First-principles data

Ta3GaC (No. 63) was studied in r2SCAN, where its rigidity modulus equals 105 GPa, its modulus of elasticity equals 274 GPa, its Poisson ratio (ν) equals 0.30, its density equals 14.2 g/cc, its bulk modulus equals 232 GPa and its universal anisotropy index A^U equals 1.4.

Within r²SCAN+rVV10, InAl4Te7 (No. 31) is found to have a rigidity modulus of 12.4 GPa, a modulus of elasticity of 30.7 GPa, a Poisson ratio (ν) of 0.24, a density of 4.54 g/cc, a bulk modulus of 19.6 GPa and a universal anisotropy index A^U of 0.97.

Within r2SCAN, TaNbNi (No. 46) is found to have a rigidity modulus of 81.3 GPa, a modulus of elasticity of 217 GPa, a Poisson ratio (ν) of 0.33, a density of 11.9 g/cc, a bulk modulus of 217 GPa and a universal anisotropy index A^U of 0.22.

Within r2SCAN, Sc2ZrN3 (No. 164) is found to have a rigidity modulus of 174 GPa, a modulus of elasticity of 416 GPa, a Poisson ratio (ν) of 0.20, a density of 5.33 g/cc, a bulk modulus of 229 GPa and a universal anisotropy index A^U of 0.00.

La4Ge2As (No. 122) was studied in r2SCAN, where its rigidity modulus equals 28.7 GPa, its modulus of elasticity equals 73.5 GPa, its Poisson ratio (ν) equals 0.28, its density equals 6.33 g/cc, its bulk modulus equals 56.0 GPa and its universal anisotropy index A^U equals 0.12.

Within r2SCAN, half-Heusler titanium nickel tin (No. 216) is found to have a rigidity modulus of 76.5 GPa, a modulus of elasticity of 194 GPa, a Poisson ratio (ν) of 0.26, a density of 7.27 g/cc, a bulk modulus of 137 GPa and a universal anisotropy index A^U of 0.02. As measured, TiNiSn (F-43m) has a shear modulus of 67.5 GPa (half-Heusler, isotropic polycrystal, printed as c44, RUS), a Young's modulus of 171.6 GPa (half-Heusler, polycrystal, RUS), a Poisson's ratio of 0.271 (half-Heusler, polycrystal, hot-pressed), a density of 7.14 g/cm³ (AgAsMg type, powder, X-ray density) and a bulk modulus of 124.9 GPa.

α-BaZn2As2 (Pnma) was studied in r2SCAN, where its rigidity modulus equals 34.6 GPa, its modulus of elasticity equals 86.9 GPa, its Poisson ratio (ν) equals 0.26, its density equals 5.99 g/cc, its bulk modulus equals 58.8 GPa and its universal anisotropy index A^U equals 0.14.

Sr4In3Ge (No. 25) was studied in r2SCAN, where its rigidity modulus equals 21.1 GPa, its modulus of elasticity equals 51.9 GPa, its Poisson ratio (ν) equals 0.23, its density equals 4.65 g/cc, its bulk modulus equals 31.9 GPa and its universal anisotropy index A^U equals 0.51.

ScPd5Si (No. 123) was studied in r2SCAN, where its rigidity modulus equals 69.6 GPa, its modulus of elasticity equals 184 GPa, its Poisson ratio (ν) equals 0.32, its density equals 9.29 g/cc, its bulk modulus equals 170 GPa and its universal anisotropy index A^U equals 0.38.

Gd2ZnO4 (No. 12) was studied in r2SCAN, where its rigidity modulus equals 52.4 GPa, its modulus of elasticity equals 138 GPa, its Poisson ratio (ν) equals 0.32, its density equals 7.16 g/cc, its bulk modulus equals 118 GPa and its universal anisotropy index A^U equals 0.94.

Within r2SCAN, KV3O8 (P21/m) is found to have a rigidity modulus of 13.5 GPa, a modulus of elasticity of 35.1 GPa, a Poisson ratio (ν) of 0.30, a density of 3.32 g/cc, a bulk modulus of 24.4 GPa and a universal anisotropy index A^U of 25.

Within r2SCAN, LiSr3SbO6 (No. 167) is found to have a rigidity modulus of 53.5 GPa, a modulus of elasticity of 136 GPa, a Poisson ratio (ν) of 0.27, a density of 5.23 g/cc, a bulk modulus of 98.9 GPa and a universal anisotropy index A^U of 0.23.

YRh2Zn (No. 123) was studied in r2SCAN, where its rigidity modulus equals 55.6 GPa, its modulus of elasticity equals 148 GPa, its Poisson ratio (ν) equals 0.33, its density equals 9.19 g/cc, its bulk modulus equals 142 GPa and its universal anisotropy index A^U equals 0.64.

Within r²SCAN+rVV10, SrCa8As6 (No. 148) is found to have a rigidity modulus of 21.6 GPa, a modulus of elasticity of 55.2 GPa, a Poisson ratio (ν) of 0.28, a density of 3.30 g/cc, a bulk modulus of 38.3 GPa and a universal anisotropy index A^U of 1.7.

Within r2SCAN, V7Fe6 (No. 166) is found to have a rigidity modulus of 96.2 GPa, a modulus of elasticity of 245 GPa, a Poisson ratio (ν) of 0.28, a density of 7.17 g/cc, a bulk modulus of 181 GPa and a universal anisotropy index A^U of 0.29.

Within r2SCAN, Sr2Mg5Al5 (Pmmm) is found to have a rigidity modulus of 33.0 GPa, a modulus of elasticity of 79.6 GPa, a Poisson ratio (ν) of 0.21, a density of 2.55 g/cc, a bulk modulus of 44.9 GPa and a universal anisotropy index A^U of 0.05.